## CdSbSe2I in R3m
r2SCAN results
net spin moment: 0.00 μB per atom

## NbO4Cl in Cm, no. 8
r²SCAN+rVV10 results
volume per atom: 14.9 Å^3/atom

## Sn2Rb2O3 in R-3m, no. 166
HSE06 results
calculated band-gap energy: 1.66 eV

## Al3ZnKGe in Cmcm, no. 63
PBE results
volumetric mass density: 3.00 g cm⁻³
decomposition energy ΔEd (compound minus competing phases): 76 meV per atom
E_coh per atom: 2.70 eV/atom
density of states at the Fermi energy: 0.26 per eV per atom

## HgGeB2O6 in R-3, no. 148
HSE06 results
calculated smallest direct band-gap energy Eg,dir: 4.11 eV

## ZnLiPS4 in I-4, no. 82
at 0 K, r²SCAN+rVV10 results
largest clamped electro-optic coefficient: 3.07 pm/V
maximum n³r (clamped): 30.4 pm/V
clamped (n³r/ε)_max with ε along the field: 4.26 pm/V

## PdNaH in P4/mmm, no. 123
r2SCAN results
heat of formation: -0.23 eV/atom

## RbBiTi2O6 in Amm2
LDA results
static dielectric constant κ: 27.1

## rock-salt RbF
HSE06 results
calculated band-gap energy: 7.64 eV
lab value: band gap = 10.0 eV (approximate value)

## Ir3AgZn2Al2 in P4/mmm
PBEsol results
phonon-limited resistivity along the most conductive direction at 300 K: 5.77 μΩ·cm
ratio of the resistivity along the least conductive direction to that along the most conductive: 1.25
phonon-limited electrical resistivity at 77 K from the Ziman formula: 1.06 μΩ·cm
relative temperature coefficient of the electron-phonon resistivity, d(ln ρ)/dT, at 300 K: 0.36 % per K
Drude relaxation time at 300 K: 25.7 fs
DFT-PBEsol intraband plasma frequency: 5.55 eV

## NaRu2As2 in I4/mmm
r²SCAN+rVV10 results
volumetric mass density: 7.06 g cm⁻³
decomposition energy ΔEd (compound minus competing phases): 22 meV per atom
E_coh per atom: 4.53 eV/atom
density of states at the Fermi energy: 0.47 per eV per atom

## Al2CuTe3I in Cm, no. 8
r2SCAN results
r2SCAN-calculated ε_inf: 6.83

## CdAu3 in P63/mmc, no. 194
PBEsol results
volume per atom: 17.5 Å^3/atom
lab value: CdAu3 (P4/mmm): volume = 17.46 Å³/atom (diffraction)

## MoO3 in R3c, no. 161
r²SCAN, of the electrons alone results
refractive index n: 2.286
optical anisotropy Δn: 0.234
lab value: MoO3 (Pnma): refractive index = 2.3

## beta-Ni3Sb in Fm-3m, no. 225, compare: mixture
LDA against the same mixture results
formation energy with respect to competing phases (LDA): 24 meV per atom

## PbLiP in P63/mmc, no. 194
r²SCAN with spin-orbit coupling results
Eg (r2SCAN+SOC): 0.00 eV
non-trivial energy gap calculated with r2SCAN: 0.00 eV